trigonal Ga4N3As in P3m1, No. 156 was studied in PET-OMat-S (machine-learned potential), where its volume equals 14.2 Å3/atom. orthorhombic CaCrO3 in Pnma, No. 62 was studied in PBE+U, where its formation energy from the elements equals -2.63 eV/atom. Within rev-vdW-DF2, CdI2-type MnI2 (at p = 6 GPa) (remark: not the ground state) is found to have a volume of 27.6 Å3/atom. RbCuMnS2 in I-4m2 (+1% biaxial strain in the (100) plane) was studied in DFT (PBEsol), where its theoretical E_g equals 1.23 eV. PbSnO3 in Amm2 was studied in B3LYP, where its theoretical E_g (direct) equals 3.963 eV. As measured, PbSnO3 (Fd-3m) has a band gap of 2.8 eV (powder, UV-vis diffuse reflectance). Within DFT (PBEsol), WMoO6 in P4mm (+1.6% uniaxial strain along [100]) is found to have a volume of 14.0 Å3/atom. Within SevenNet-0 (machine-learned potential), orthorhombic Ru2SbS in Pmm2, No. 25 (remark: doubtful: it relaxed to a cell whose proportions differ from the given one's by over 8%) is found to have a formation energy from the elements of -0.09 eV/atom. monoclinic Cd4S2SeTe in Cm, No. 8 ((001)-plane biaxial strain: -2%) was studied in DFT (r2SCAN), where its electron effective mass equals 0.12 m_0.